Computed values

revPBE predicts that Na2NbPO6 in R32, no. 155 has a volume per atom of 17 Å^3/atom.
SevenNet-0+D3(BJ) (machine-learned potential) predicts that LuAP (LuAlO3) in R3c, no. 161 has a volume per atom of 10 Å^3/atom.
DFT (r2SCAN) predicts that LaBiGa2O6 in P-3m1 has a volume per atom of 14 Å^3/atom.
DFT (PBEsol) predicts that NiAs-type cobalt arsenide has a volume per atom of 13 Å^3/atom. In the lab, CoAs (Cmcm) shows a volume of 13.43 Å³/atom (diffraction).
r2SCAN+D3(BJ) gives Tl2SbBi in P4/mmm, no. 123 (external pressure of 6 GPa) a volume per atom of 27 Å^3/atom.
SevenNet-l3i5 (machine-learned potential) predicts that NaFe4Sb12 skutterudite ((001)-plane biaxial strain: +3%) has a volume per atom of 24 Å^3/atom.
PET-OMAD-S (machine-learned potential) gives Na2CdSnSe4 in C2/m, no. 12 ((010)-plane biaxial strain: -0.75%) a volume per atom of 24 Å^3/atom.
DFT (PBE) gives MgCNi3 in Pm-3m, no. 221 (ε_[001] = -1.6%, uniaxial) a volume per atom of 11 Å^3/atom.
DFT (r2SCAN) predicts that gamma-TiCu in P4/nmm, no. 129 has a volume per atom of 14 Å^3/atom. As measured, it has a volume of 14.22 Å³/atom (diffraction).
DFT (LDA) gives ordered NiSi0.5Ge0.5 in P4/mmm, no. 123 a volume per atom of 12 Å^3/atom.
DFT (LDA) predicts that AlB3Sb4 in P-43m, no. 215 has a volume per atom of 20 Å^3/atom.
DFT (PBEsol) predicts that Pt3Zn3Sb2 in Pmm2, no. 25 has a volume per atom of 17 Å^3/atom.
MACE-MPA-0 (machine-learned potential) predicts that double perovskite La2CrFeO6 in R-3, no. 148 (ε_[0001] = -3%, uniaxial) (remark: not the ground state) has a volume per atom of 12 Å^3/atom.
DFT (PBEsol) gives MgGeNP in P3m1, no. 156 a volume per atom of 17 Å^3/atom.
MACE-MPA-0 (machine-learned potential) predicts that Sr2CoMnO5 in P4/mmm, no. 123 (ε_[001] = -1.2%, uniaxial) has a volume per atom of 13 Å^3/atom.
RPBE gives NaPb in P4/mmm, no. 123 a volume per atom of 30 Å^3/atom. In experiments on NaPb (I41/acd), the volume is 31.04 Å³/atom (diffraction).